crystal  space group  system  functional  remark  result  expt.
Hf3B2N  P-3m1  +2.4% uniaxial strain along [0001]  PET-OMat-S (machine-learned potential)  -  volume per atom 13 A^3/atom  -
TaSnS3Se  Pm  -  rev-vdW-DF2  -  DOS near E$_F$ (about ±0.2 eV) 0.390 states/eV per atom  -
PdNiSr$_2$Se$_4$  C2/m  -  PBEsol  -  volume per atom 24 A^3/atom  -
NbHfSrNaO$_6$  F$\bar{4}$3m  under biaxial strain of +1% in the (001) plane  PBEsol  -  electron band mass 0.49 m_e  -
Rh$_2$Eu  Fd$\bar{3}$m  under biaxial strain of -3.6% in the (001) plane  MACE-MPA-0 (machine-learned potential)  -  volume per atom 18 A^3/atom  unstrained Rh2Eu (Fd-3m): volume 17.73 Å³/atom (diffraction)
Pt$_3$Mo  P6$_3$/mmc  -  MEAM (force field)  -  θ$_D$ from elastic constants 265.8 K  -
CuCaAs  I4$_1$md  -  r2SCAN  -  formation energy from the elements -0.9 eV/atom  -
HfS2  Pnma  -  r2SCAN  -  volume per atom 18 A^3/atom  -
AuIn$_3$O$_6$  P$\bar{1}$  2 GPa  PBEsol  -  hole conductivity effective mass (directional harmonic mean) 1.173 m_e; median of the optical transition energies 5.702 eV  -
Al$_2$Ag$_5$Ca$_2$  P4/mmm  -  HSE06  doubtful: it includes the strain energy of another functional's geometry  formation energy from the elements -0.2 eV/atom  -
CrV2CN2  Fmmm  -1% biaxial strain in the (001) plane  r2SCAN  doubtful  volume per atom 9 A^3/atom  -
SiCl3  R-3  -0.8% biaxial strain in the (0001) plane  rev-vdW-DF2  -  electron band mass 1.44 m_e  -
CaPt2ZnSn  P4/nmm  -  PBEsol  without LO-TO splitting  ω$_{max}$(Γ) 220 cm^-1  -
HgCdSSe  P3m1  -  r2SCAN  without LO-TO splitting  ω$_{max}$(Γ) 246 cm^-1  -
GeNbF6  Fm-3m  -  PBEsol+DMFT  -  maximum PM-phase persistent d-shell moment 0.925 Bohr magnetons; largest unscreened (instantaneous) d-shell local moment 1.340 Bohr magnetons  -
A15 RuCr$_3$  Pm$\bar{3}$n  -  HSEsol  -  Poisson's ratio (Hill) 0.341; polycrystalline P-wave velocity 7.140 km s⁻¹; polycrystalline transverse sound velocity 3.507 km s⁻¹; θ$_D$ from elastic constants 517.8 K  -
CdNa$_2$Br$_4$  Cmmm  -  mTASK  -  median of the optical transition energies 11.86 eV  -
Hg$_7$MgS$_4$Se$_4$  P3m1  under biaxial strain of +1.2% in the (11$\bar{2}$0) plane  r2SCAN  -  unit cell dimension a 4.287 Å; length of lattice vector c 28.25 Å; crystal density 7.007 g cm⁻³; mean nearest-neighbour distance 2.599 Å; shortest center-to-vertex distance in the Se coordination polyhedron 2.605 Å; maximum first-shell bond length around selenium 2.705 Å  -
Zr4TaC5  I4/m  -  PET-OMAD-S (machine-learned potential)  -  volume per atom 12 A^3/atom  -
Zn$_6$NbMn  P4/mmm  -  HSE06  -  formation energy from the elements -0.1 eV/atom  -
V$_2$HfN  P4/nmm  -  r2SCAN  -  crystal density 9.590 g cm⁻³; mean nearest-neighbour distance 2.214 Å; unit cell dimension a 3.173 Å; length of lattice vector c 10.13 Å; Hf-site bond length averaged over the 5 nearest neighbours 2.244 Å  -
Y$_4$CGa$_2$  I4/mmm  -  SevenNet-0 (machine-learned potential)  doubtful: it relaxed to a cell whose proportions differ from the given one's by over 8%  K$_0$ 59 GPa  -
Al$_5$Cu$_3$NiCo  P4mm  -  PBEsol  -  DOS near E$_F$ (about ±0.2 eV) 0.266 states/eV per atom; spin polarization P close to the Fermi level -9.01 %; largest on-site spin moment 0.559 Bohr magnetons  -
RuIn3  P42/mnm  +1% uniaxial strain along [100]  HSE06  -  length of lattice vector c 7.231 Å; crystal density 8.267 g cm⁻³; mean nearest-neighbour distance 2.668 Å; shortest center-to-vertex distance in the In coordination polyhedron 2.652 Å; maximum first-shell bond length around indium 2.788 Å; avg. transverse strain ε$_T$ -0.341 %  unstrained RuIn3 (P42/mnm): a = 7.003, c = 7.247 Å (diffraction)
Kr  Fm$\bar{3}$m  -  r2SCAN+D3(BJ)  -  ΔE vs. HCP 0.01 meV/atom  -
InAl$_2$Fe$_3$Co$_6$  Immm  -2.25% axial strain in the [100] direction  PBEsol  -  DOS near E$_F$ (about ±0.4 eV) 0.518 states/eV per atom; spin polarization P close to the Fermi level -15.23 %; largest on-site spin moment 2.778 Bohr magnetons; strain energy 4.809 meV/atom; uniaxial tensile stress (negative in compression) -5.630 GPa  -
W$_3$S$_2$Se$_2$Te$_2$  P3m1  ordered P3m1 structure with 0% unlike-atom pairs  PET-OMAD-S+D3(BJ) (machine-learned potential)  -  volume per atom 20 A^3/atom  -
BaIrCu2  R-3m  -  PET-OMat-S (machine-learned potential)  without LO-TO splitting  ω$_{max}$(Γ) 216 cm^-1  -
ordered In$_{0.5}$Al$_{0.5}$Cl$_3$  C2  -  RS-DDH  -  calculated energy band gap 6.5 eV  -
CoFeSc$_4$  P4/mmm  -  PBEsol+DMFT  -  calculated energy band gap 0.0 eV  -
cubic In$_2$Ge$_2$O$_7$  -  under biaxial strain of +1.5% in the (111) plane  r2SCAN  -  strain energy 4.094 meV/atom; mean in-plane normal stress in the tension-positive convention 4.391 GPa  -
Zn$_2$Pt$_3$Mg$_3$  Immm  under biaxial strain of +1% in the (001) plane  r2SCAN  -  unit cell dimension a 3.669 Å; lattice parameter b 4.100 Å; length of lattice vector c 16.28 Å; crystal density 10.70 g cm⁻³; mean nearest-neighbour distance 2.688 Å; shortest center-to-vertex distance in the Mg coordination polyhedron 2.729 Å  -